Task: estimate the DFT (r2SCAN) result for Cr₃Ni₃Pd (I4mm).
Answer: maximum local magnetic moment 2.95 μ_B, μ_0M_s 0.13 T, magnitude of the spin polarization at the Fermi level 6 % and ferromagnetic stabilization energy relative to the lowest competing magnetic order -360 meV per magnetic atom

Task: estimate the DFT (r2SCAN) result for Ba3B2 (P63/mcm) (remark: the magnetic order is undecided).
Answer: maximum local magnetic moment 0.06 μ_B, μ_0M_s 0.07 T and magnitude of the spin polarization at the Fermi level 1 %

Q: What does r2SCAN+U give for YNiNbO₅ (Imm2)?
A: The maximum local magnetic moment is 1.61 μ_B, the μ_0M_s is 0.00 T and the ferromagnetic stabilization energy relative to the lowest competing magnetic order is -97 meV per magnetic atom.

Q: What does r2SCAN+rVV10 give for Th₂Co₃P₂N₂ (I4mm) (remark: the magnetic order is undecided)?
A: The maximum local magnetic moment is 0.85 μ_B, the μ_0M_s is 0.00 T, the magnitude of the spin polarization at the Fermi level is 0.00 % and the ferromagnetic stabilization energy relative to the lowest competing magnetic order is -3.6 meV per magnetic atom.

Q: What does DFT (r2SCAN) give for BaAg₂MnO₆ (P4/nmm) (remark: the magnetic order is undecided)?
A: The maximum local magnetic moment is 1.27 μ_B, the μ_0M_s is 0.11 T, the magnitude of the spin polarization at the Fermi level is 57 % and the ferromagnetic stabilization energy relative to the lowest competing magnetic order is 1 meV per magnetic atom.

Task: estimate the r2SCAN+U result for Na-ordered P2-NaCo2O4 (Pmmn).
Answer: maximum local magnetic moment 1.05 μ_B, μ_0M_s 0.00 T and ferromagnetic stabilization energy relative to the lowest competing magnetic order -18 meV per magnetic atom
In experiments on Na0.5CoO2 (alloy, Pmmn), the ordered moment is 0.34 μB (for Co, Co1 site (larger moment), low temperature, neutron diffraction).

Q: What does DFT (r2SCAN) give for SrSc₃As₃ (P6₃/mmc) (remark: the magnetic order is undecided)?
A: The maximum local magnetic moment is 0.40 μ_B, the μ_0M_s is 0.00 T, the magnitude of the spin polarization at the Fermi level is 0.00 % and the ferromagnetic stabilization energy relative to the lowest competing magnetic order is 0.0 meV per magnetic atom.

Task: estimate the DFT (r2SCAN) result for Nb₄Mn₆ZnGa (P-3m1).
Answer: maximum local magnetic moment 3.00 μ_B, μ_0M_s 0.00 T, magnitude of the spin polarization at the Fermi level 0.00 % and ferromagnetic stabilization energy relative to the lowest competing magnetic order -215 meV per magnetic atom

Q: What does DFT (r2SCAN) give for MgNb₂N₄ (P3)?
A: The maximum local magnetic moment is 0.11 μ_B, the μ_0M_s is 0.01 T, the magnitude of the spin polarization at the Fermi level is 0.00 % and the ferromagnetic stabilization energy relative to the lowest competing magnetic order is 5 meV per magnetic atom.

Q: What does DFT-PBEsol give for Cr₂GaN (P6₃/mmc)?
A: The maximum local magnetic moment is 1.01 μ_B, the μ_0M_s is 0.00 T, the magnitude of the spin polarization at the Fermi level is 0.00 % and the ferromagnetic stabilization energy relative to the lowest competing magnetic order is -27 meV per magnetic atom.
Experiment gives it an ordered moment of 1.56 μB (for Cr, 6 K, neutron powder diffraction).

Q: What does DFT (r2SCAN) give for Fe2PdAg (P4/nmm) (remark: the magnetic order is undecided)?
A: The maximum local magnetic moment is 3.20 μ_B, the μ_0M_s is 0.54 T, the magnitude of the spin polarization at the Fermi level is 5 % and the ferromagnetic stabilization energy relative to the lowest competing magnetic order is -1 meV per magnetic atom.

Q: What does r2SCAN+U give for Lu2NiO4 (P-1) (remark: the magnetic order is undecided)?
A: The maximum local magnetic moment is 1.69 μ_B, the μ_0M_s is 0.26 T and the ferromagnetic stabilization energy relative to the lowest competing magnetic order is 0.0 meV per magnetic atom.

Task: estimate the r2SCAN+rVV10 result for K₂NbSe₃ (P6₃/mcm) (remark: the magnetic order is undecided).
Answer: maximum local magnetic moment 0.83 μ_B, μ_0M_s 0.07 T, magnitude of the spin polarization at the Fermi level 100 % and ferromagnetic stabilization energy relative to the lowest competing magnetic order 7 meV per magnetic atom

Task: estimate the DFT (r2SCAN) result for WFeB (Pnma).
Answer: maximum local magnetic moment 2.00 μ_B, μ_0M_s 0.00 T, magnitude of the spin polarization at the Fermi level 0.00 % and ferromagnetic stabilization energy relative to the lowest competing magnetic order -65 meV per magnetic atom
Experiment gives WFeB (Pnma) an ordered moment of 0.8 μB (for Fe, 8 K, neutron powder diffraction).

Q: What does DFT (r2SCAN) give for Mn₂Rh₃O₈H (R-3m) (remark: the magnetic order is undecided)?
A: The maximum local magnetic moment is 2.93 μ_B and the μ_0M_s is 0.00 T.

Q: What does r2SCAN+U give for Rb4Fe3GaO8 (Cc)?
A: The maximum local magnetic moment is 3.71 μ_B, the μ_0M_s is 0.00 T and the ferromagnetic stabilization energy relative to the lowest competing magnetic order is -147 meV per magnetic atom.

Q: What does DFT (r2SCAN) give for Ti₃Mn₃Si₂As (P-62m)?
A: The maximum local magnetic moment is 3.28 μ_B, the μ_0M_s is 0.72 T, the magnitude of the spin polarization at the Fermi level is 45 % and the ferromagnetic stabilization energy relative to the lowest competing magnetic order is 73 meV per magnetic atom.

Q: What does DFT (r2SCAN) give for cubic trivanadium silicide (remark: the magnetic order is undecided)?
A: The maximum local magnetic moment is 0.18 μ_B, the μ_0M_s is 0.17 T, the magnitude of the spin polarization at the Fermi level is 32 % and the ferromagnetic stabilization energy relative to the lowest competing magnetic order is 4 meV per magnetic atom.

Task: estimate the DFT (r2SCAN) result for TcMn₂Os (P4/mmm).
Answer: maximum local magnetic moment 3.23 μ_B, μ_0M_s 1.11 T, magnitude of the spin polarization at the Fermi level 78 % and ferromagnetic stabilization energy relative to the lowest competing magnetic order 84 meV per magnetic atom

Q: What does DFT (r2SCAN) give for YRuO₄ (P2₁/c)?
A: The maximum local magnetic moment is 1.37 μ_B, the μ_0M_s is 0.00 T and the ferromagnetic stabilization energy relative to the lowest competing magnetic order is -152 meV per magnetic atom.

Task: estimate the DFT (r2SCAN) result for Ga₂MoO₅ (C2/m).
Answer: maximum local magnetic moment 0.88 μ_B, μ_0M_s 0.00 T and magnitude of the spin polarization at the Fermi level 0.00 %

Task: estimate the r2SCAN+U result for Cu₅FeGa₄Rh₂O₁₃ (P-6m2) (remark: the magnetic order is undecided).
Answer: maximum local magnetic moment 3.54 μ_B and μ_0M_s 0.00 T

Q: What does DFT (r2SCAN) give for LaFe₅P₃ (Pnma)?
A: The maximum local magnetic moment is 3.02 μ_B, the μ_0M_s is 0.00 T and the magnitude of the spin polarization at the Fermi level is 0.00 %.

Task: estimate the DFT (r2SCAN) result for TiAu2 (Immm).
Answer: maximum local magnetic moment 0.65 μ_B, μ_0M_s 0.00 T, magnitude of the spin polarization at the Fermi level 0.00 % and ferromagnetic stabilization energy relative to the lowest competing magnetic order -18.3 meV per magnetic atom

Q: What does r2SCAN+U+rVV10 give for CsBaYAl₂V₈Si₁₄O₄₆ (P1) (remark: the magnetic order is undecided)?
A: The maximum local magnetic moment is 1.54 μ_B, the μ_0M_s is 0.04 T and the ferromagnetic stabilization energy relative to the lowest competing magnetic order is -6 meV per magnetic atom.

Task: estimate the r2SCAN+U result for SrMnO₂ (P3m1).
Answer: maximum local magnetic moment 3.89 μ_B, μ_0M_s 0.00 T and ferromagnetic stabilization energy relative to the lowest competing magnetic order -43 meV per magnetic atom

Task: estimate the DFT (r2SCAN) result for Mn₄Fe₃Ga₂ (P-1).
Answer: maximum local magnetic moment 3.53 μ_B, μ_0M_s 0.00 T, magnitude of the spin polarization at the Fermi level 0.00 % and ferromagnetic stabilization energy relative to the lowest competing magnetic order -6 meV per magnetic atom

Q: What does r2SCANh give for Ca2Nd2Cu3O8 (I4/mmm) (remark: 4f moments left out)?
A: The maximum local magnetic moment is 0.62 μ_B and the μ_0M_s is 0.00 T.

Q: What does hybrid DFT (HSE06) give for FeVO₃ (R32)?
A: The maximum local magnetic moment is 3.96 μ_B and the μ_0M_s is 0.00 T.
When FeVO3 (phase not stated) is measured, the saturation moment per atom is 0.03 μB (4.2 K, at 11 kG, weak net moment, vibrating coil magnetometer).

Task: estimate the r2SCAN+rVV10 result for ScMn3P3 (P21/m).
Answer: maximum local magnetic moment 2.83 μ_B, μ_0M_s 0.00 T and magnitude of the spin polarization at the Fermi level 0.00 %

Q: What does r2SCAN+U give for MnFeV₂O₆ (P1)?
A: The maximum local magnetic moment is 4.05 μ_B, the μ_0M_s is 0.00 T and the ferromagnetic stabilization energy relative to the lowest competing magnetic order is -9 meV per magnetic atom.

Task: estimate the hybrid DFT (HSE06) result for FeV(BO3)2 (R-3).
Answer: maximum local magnetic moment 4.10 μ_B, μ_0M_s 0.39 T and ferromagnetic stabilization energy relative to the lowest competing magnetic order -53 meV per magnetic atom